{"formula": "3R-WS2", "sg": "R3m", "xc": "r2SCAN+rVV10", "lattice thermal conductivity in its best direction at 300 K by the Boltzmann equation in r2SCAN [W/(m K)]": 197.72, "rise in the lattice thermal conductivity in r2SCAN with dispersion forces at 300 K with one isotope of each element [%]": 35.6}
{"formula": "W₃MoS₈", "sg": "P6̄m2, #187", "xc": "r2SCAN+rVV10", "lattice thermal conductivity in its best direction at 300 K by the Boltzmann equation in r2SCAN [W/(m K)]": 184.19}
{"formula": "YNiSb", "sg": "P6₃mc, #186", "case": "temperature: 300", "measured": "YNiSb (F-43m): thermal conductivity = 2.3 W/(m K) (300 K, lattice part)", "xc": "r²SCAN", "lattice thermal conductivity in its best direction at 300 K by the Boltzmann equation in r2SCAN [W/(m K)]": 3.68, "mean lattice thermal conductivity with one isotope of each element at 300 K by the Boltzmann equation in r2SCAN [W/(m K)]": 3.63, "share of the heat-carrying phonons' scattering that is by four-phonon collisions at 300 K by the Boltzmann equation in r2SCAN [%]": 9.5, "free path beyond which half of the heat is carried at 300 K by the Boltzmann equation in r2SCAN [nm]": 16.7, "lattice thermal conductivity along a at 300 K by the Boltzmann equation in r2SCAN [W/(m K)]": 3.68, "lattice thermal conductivity along b at 300 K by the Boltzmann equation in r2SCAN [W/(m K)]": 3.68}
{"formula": "AuScO₂", "sg": "R3̄m, #166", "case": "temperature: 300", "xc": "r²SCAN", "lattice thermal conductivity in its best direction at 300 K by the Boltzmann equation in r2SCAN [W/(m K)]": 21.66, "mean lattice thermal conductivity with one isotope of each element at 300 K by the Boltzmann equation in r2SCAN [W/(m K)]": 17.52, "share of the heat-carrying phonons' scattering that is by four-phonon collisions at 300 K by the Boltzmann equation in r2SCAN [%]": 14.0, "free path beyond which half of the heat is carried at 300 K by the Boltzmann equation in r2SCAN [nm]": 41.5, "lattice thermal conductivity along a at 300 K by the Boltzmann equation in r2SCAN [W/(m K)]": 15.44, "lattice thermal conductivity along b at 300 K by the Boltzmann equation in r2SCAN [W/(m K)]": 15.44}
{"formula": "Cu3TaTe4", "sg": "P-43m", "case": "temperature: 300", "xc": "r²SCAN", "lattice thermal conductivity in its best direction at 300 K by the Boltzmann equation in r2SCAN [W/(m K)]": 4.42, "mean lattice thermal conductivity with one isotope of each element at 300 K by the Boltzmann equation in r2SCAN [W/(m K)]": 4.47, "share of the heat-carrying phonons' scattering that is by four-phonon collisions at 300 K by the Boltzmann equation in r2SCAN [%]": 8.2, "free path beyond which half of the heat is carried at 300 K by the Boltzmann equation in r2SCAN [nm]": 70.6, "lattice thermal conductivity along a at 300 K by the Boltzmann equation in r2SCAN [W/(m K)]": 4.42, "lattice thermal conductivity along b at 300 K by the Boltzmann equation in r2SCAN [W/(m K)]": 4.42}
{"formula": "CsKAs", "sg": "R-3m", "case": "temperature: 300", "xc": "r2SCAN+rVV10", "lattice thermal conductivity in its best direction at 300 K by the Boltzmann equation in r2SCAN [W/(m K)]": 0.59, "mean lattice thermal conductivity with one isotope of each element at 300 K by the Boltzmann equation in r2SCAN [W/(m K)]": 0.58, "share of the heat-carrying phonons' scattering that is by four-phonon collisions at 300 K by the Boltzmann equation in r2SCAN [%]": 13.0, "free path beyond which half of the heat is carried at 300 K by the Boltzmann equation in r2SCAN [nm]": 3.6, "lattice thermal conductivity along a at 300 K by the Boltzmann equation in r2SCAN [W/(m K)]": 0.59, "lattice thermal conductivity along b at 300 K by the Boltzmann equation in r2SCAN [W/(m K)]": 0.59}
{"formula": "Ba₂CdTe₃", "sg": "Pnma, #62", "case": "temperature: 300", "xc": "r2SCAN+rVV10", "lattice thermal conductivity in its best direction at 300 K by the Boltzmann equation in r2SCAN [W/(m K)]": 1.37, "mean lattice thermal conductivity with one isotope of each element at 300 K by the Boltzmann equation in r2SCAN [W/(m K)]": 1.03, "share of the heat-carrying phonons' scattering that is by four-phonon collisions at 300 K by the Boltzmann equation in r2SCAN [%]": 9.0, "free path beyond which half of the heat is carried at 300 K by the Boltzmann equation in r2SCAN [nm]": 17.4, "lattice thermal conductivity along a at 300 K by the Boltzmann equation in r2SCAN [W/(m K)]": 0.93, "lattice thermal conductivity along b at 300 K by the Boltzmann equation in r2SCAN [W/(m K)]": 1.37}
{"formula": "HfGe₂N₄", "sg": "P3̄m1, #164", "case": "temperature: 300", "xc": "r2SCAN+rVV10", "lattice thermal conductivity in its best direction at 300 K by the Boltzmann equation in r2SCAN [W/(m K)]": 66.87, "mean lattice thermal conductivity with one isotope of each element at 300 K by the Boltzmann equation in r2SCAN [W/(m K)]": 51.63, "share of the heat-carrying phonons' scattering that is by four-phonon collisions at 300 K by the Boltzmann equation in r2SCAN [%]": 2.0, "free path beyond which half of the heat is carried at 300 K by the Boltzmann equation in r2SCAN [nm]": 111.6, "lattice thermal conductivity along a at 300 K by the Boltzmann equation in r2SCAN [W/(m K)]": 66.87, "lattice thermal conductivity along b at 300 K by the Boltzmann equation in r2SCAN [W/(m K)]": 66.87}
{"formula": "SmS₂", "sg": "C2/m, #12", "case": "temperature: 300", "xc": "r²SCAN", "lattice thermal conductivity in its best direction at 300 K by the Boltzmann equation in r2SCAN [W/(m K)]": 8.41, "mean lattice thermal conductivity with one isotope of each element at 300 K by the Boltzmann equation in r2SCAN [W/(m K)]": 7.52, "share of the heat-carrying phonons' scattering that is by four-phonon collisions at 300 K by the Boltzmann equation in r2SCAN [%]": 4.3, "free path beyond which half of the heat is carried at 300 K by the Boltzmann equation in r2SCAN [nm]": 51.7, "lattice thermal conductivity along a at 300 K by the Boltzmann equation in r2SCAN [W/(m K)]": 8.39, "lattice thermal conductivity along b at 300 K by the Boltzmann equation in r2SCAN [W/(m K)]": 6.76}
{"formula": "LiZnInP₂", "sg": "P4̄m2, #115", "case": "temperature: 300", "xc": "r²SCAN", "lattice thermal conductivity in its best direction at 300 K by the Boltzmann equation in r2SCAN [W/(m K)]": 15.89, "mean lattice thermal conductivity with one isotope of each element at 300 K by the Boltzmann equation in r2SCAN [W/(m K)]": 15.63, "share of the heat-carrying phonons' scattering that is by four-phonon collisions at 300 K by the Boltzmann equation in r2SCAN [%]": 9.9, "free path beyond which half of the heat is carried at 300 K by the Boltzmann equation in r2SCAN [nm]": 266.5, "lattice thermal conductivity along a at 300 K by the Boltzmann equation in r2SCAN [W/(m K)]": 15.89, "lattice thermal conductivity along b at 300 K by the Boltzmann equation in r2SCAN [W/(m K)]": 15.89}
{"formula": "phenacite-type Ge₃N₄", "xc": "r²SCAN", "lattice thermal conductivity in its best direction at 300 K by the Boltzmann equation in r2SCAN [W/(m K)]": 104.31}
{"formula": "2H-CuAlO2", "sg": "P63/mmc", "case": "temperature: 300", "measured": "CuAlO2 (delafossite, R-3m): thermal conductivity = 3.5 W/(m K) (298 K)", "xc": "r²SCAN", "lattice thermal conductivity in its best direction at 300 K by the Boltzmann equation in r2SCAN [W/(m K)]": 81.16, "mean lattice thermal conductivity with one isotope of each element at 300 K by the Boltzmann equation in r2SCAN [W/(m K)]": 65.26, "share of the heat-carrying phonons' scattering that is by four-phonon collisions at 300 K by the Boltzmann equation in r2SCAN [%]": 8.3, "free path beyond which half of the heat is carried at 300 K by the Boltzmann equation in r2SCAN [nm]": 74.0, "lattice thermal conductivity along a at 300 K by the Boltzmann equation in r2SCAN [W/(m K)]": 55.78, "lattice thermal conductivity along b at 300 K by the Boltzmann equation in r2SCAN [W/(m K)]": 55.78}